Calculated properties

Formula, Symmetry, Case, Functional, Remark, Atomic volume [Å^3/atom], measured
Ge₉Si, "R3m, No. 160", -, HSE, -, 23, -
Ca₂SrBaSb₂O, "I4mm, No. 107", -, r²SCAN, -, 29, -
TiCu3, Pm-3m, -, HSE, doubtful, 14, -
Rh₂NiScB₂, "Cccm, No. 66", -, r2SCAN-L, -, 12, -
CdCu₄Sc, "F4̄3m, No. 216", -, PET-MAD-S 1.6 (machine-learned potential), -, 14, -
MgZn2O3, I4/mmm, -0.8% biaxial strain in the (001) plane, r²SCAN, -, 10, -
NbF4, I4/mmm, -, rVV10, -, 13, -
IrPSe, P213, -, OFR2, -, 16, -
HgCd₃S₂Te₂, "R3m, No. 160", -, HSE, -, 30, -
Tl₃TeI, "C2/m, No. 12", -, DFT-LDA, -, 35, -
Sn₂Au₂Ba, "P2₁/m, No. 11", -, DFT-LDA, -, 25, "Sn2Au2Ba (P4/nmm): volume = 25.76 Å³/atom (273 K, diffraction)"
GaSbSeTe₂, "C2/m, No. 12", -, HSE06+D3(BJ), doubtful: it relaxed to a cell whose proportions differ from the given one's by over 8%, 28, -